First-principles data

PET-OMAD-S+D3(BJ) (machine-learned potential) run on MgSiO3 ilmenite finished: volume per atom = 8.7 Å3/atom [lab value: volume 8.75 Å³/atom (diffraction)]
DFT (PBEsol) run on hcp Ga (P63/mmc) finished: volume per atom = 17.9 Å3/atom [lab value: Ga (Cmcm): volume 18.68 Å³/atom (257 K, diffraction)]
MACE-MPA-0 (machine-learned potential) run on Ba2AgNiSb2 (P-6m2) finished: volume per atom = 30.0 Å3/atom
DFT (PBEsol) run on VTaS4 (Pnc2, no. 30) finished: volume per atom = 17.4 Å3/atom
PET-OMat-S (machine-learned potential) run on Si8C2SnGe5 (Fmm2) finished: volume per atom = 19.1 Å3/atom
optPBE-vdW run on Ir3Co4Ni (P4mm, no. 99) finished: volume per atom = 12.4 Å3/atom
optPBE-vdW run on Fe2Ni9As (P4/mmm, no. 123) finished: volume per atom = 11.4 Å3/atom
HSE06 hybrid DFT run on CaMoS4 (I41/a, no. 88) finished: volume per atom = 24.4 Å3/atom
rev-vdW-DF2 run on NbSiSe (P4/nmm, no. 129) finished: volume per atom = 18.4 Å3/atom
DFT-LDA run on Cs3RbOI2 (Immm, no. 71), (001) in-plane biaxial strain of +1% finished: volume per atom = 41.4 Å3/atom
HSE06 hybrid DFT run on Mg4IrAuIn2 (P-6m2, no. 187) finished: volume per atom = 20.0 Å3/atom
DFT (PBEsol) run on NiCuAl (Imma, no. 74), under 3 GPa pressure finished: volume per atom = 12.0 Å3/atom